DFT results

1. RuIr7 (Fm-3m): DFT-LDA calculated band gap Eg 0.0 eV
2. Ag1 Au1 Nb10 (C2/m): r²SCAN cell volume per atom 18 Å^3/atom
3. At3 Ca1 Na1 (P6_3/mmc): GGA-PBEsol (remark: without LO-TO splitting) top zone-centre optical mode 232 cm-1
4. Hg2ZnSeTe2 (I-4m2): Stillinger-Weber (force field) cell volume per atom 30 Å^3/atom
5. rock-salt ZrN: r2SCAN-L cell volume per atom 12 Å^3/atom; vs expt.: volume = 11.99 Å³/atom (diffraction)
6. Ga1 Nb1 O4 (Cmcm): r²SCAN ε(0) 10
7. Ag2Pd3Zn (P4/mmm): GGA-PBEsol (remark: without LO-TO splitting) top zone-centre optical mode 227 cm-1
8. Ba2CuS3 (Immm): optB88-vdW enthalpy of formation -1.8 eV/atom
9. ScPdSi (Pnma): PET-OMAD-S (machine-learned potential) enthalpy of formation -1.1 eV/atom
10. HfAgPtPd (Pmmm): HSE (remark: doubtful: it includes the strain energy of another functional's geometry) enthalpy of formation -0.6 eV/atom
11. Al2 Ga1 N4 Sc1 (Cmmm): PET-OMat-S (machine-learned potential) (remark: without LO-TO splitting) top zone-centre optical mode 725 cm-1
12. C3 Ga2 Hf5 (R-3m), P = 4 GPa: PET-OMAD-S (machine-learned potential) softest optical mode frequency at q = 0 (negative if unstable) 49.37 cm-1
13. H1 Rb1 S1 (Cmcm), under a pressure of 3 GPa, initially in the Ama2 phase: PET-OMat-S (machine-learned potential) cell volume per atom 22 Å^3/atom
14. Cd1 P1 Se1 Tl1 (R3m): PET-MAD-S 1.6 (machine-learned potential) (remark: without LO-TO splitting) top zone-centre optical mode 277 cm-1
15. Ag3 Bi1 Se4 (C2/m): PET-OMAD-S (machine-learned potential) cell volume per atom 22 Å^3/atom
16. Ba1 H3 I1 Sr1 (C2/m): DFT-LDA enthalpy of formation -1.1 eV/atom
17. BaRh2GeAs (I4mm), -1.5% biaxial strain in the (001) plane: HISS+SOC calculated band gap Eg 0.0 eV
18. rock-salt CdS (Fm-3m), +1% biaxial strain in the (110) plane, other dimensions held: HSE (remark: without LO-TO splitting) top zone-centre optical mode 118 cm-1; vs expt.: CdS (F-43m): highest zone-centre phonon = 246 cm⁻¹ (film, 4.1 nm, 100 K, in situ resonant Raman)
19. Sn1 Zn1 Zr1 (P6_3/mmc): MACE-MPA-0 (machine-learned potential) (remark: doubtful: it relaxed to a cell whose proportions differ from the given one's by over 8%; without LO-TO splitting) top zone-centre optical mode 225 cm-1
20. Bi1 O2 Se1 Y1 (I4mm): r²SCAN unit cell dimension a 3.843 Å, c-axis lattice parameter 12.19 Å, crystallographic density Dx 7.542 g/cm^3, nearest-neighbor distance averaged over all atoms 2.443 Å, average nearest-neighbor distance around Y (CN = 4) 2.277 Å
21. chalcopyrite AgAlTe2, uniaxial strain ∥ [110]: +1.6%, transverse dimensions constant: HSE calculated minimum vertical band gap 1.989 eV; vs expt.: unstrained AgAlTe2 (I-42d): band gap = 2.3 eV
22. Al2 Ga2 N3 P1 (P3m1), +1.6% equibiaxial strain in (0001): vdW-DF2 calculated band gap Eg 0.0 eV
23. ilmenite-type MnNiO3: r²SCAN softest optical mode frequency at q = 0 (negative if unstable) 196.9 cm-1
24. ordered Ta0.5Nb1.5Sn (Amm2): PET-OMat-S (machine-learned potential) bulk modulus B 151 GPa
25. Gd4P3Sb (Cmmm): PET-OMat-S (machine-learned potential) polycrystalline shear modulus in the Voigt-Reuss-Hill approximation 42.27 GPa, Young's modulus (Voigt–Reuss–Hill average) 105.9 GPa, ν (Hill average) 0.253, vL (polycrystal) 4.297 km s⁻¹, transverse elastic wave velocity in the polycrystal 2.472 km s⁻¹, Debye temperature derived from elastic moduli 278.4 K
26. Hg1 Mo1 O4 (C2/c), +2.4% equibiaxial strain in (100): vdW-DF3-opt1 cell volume per atom 14 Å^3/atom; vs expt.: unstrained Hg1 Mo1 O4 (C2/c): volume = 13.58 Å³/atom (diffraction)
27. Au1 Pd1 Si2 Sr1 (F222): DFT-LDA density of states within about 0.4 eV of the Fermi energy 0.443 states/eV per atom
28. Cr1 Hf5 (Cmmm): HSE12s (remark: without LO-TO splitting) top zone-centre optical mode 283 cm-1
29. InAl4As2P3 (R3m): r2SCAN+SOC enthalpy of formation -0.6 eV/atom
30. Mo2CSi (Pmn21): vdW-DF3-opt2 enthalpy of formation -0.1 eV/atom
31. I6 Li1 Na1 Zn2 (Cm): r2SCAN+D3(BJ) conduction-band effective mass 0.36 m0
32. O1 Sb1 Se1 (I4/mmm), lattice fixed to that of SbSO: HSE calculated band gap Eg 0.0 eV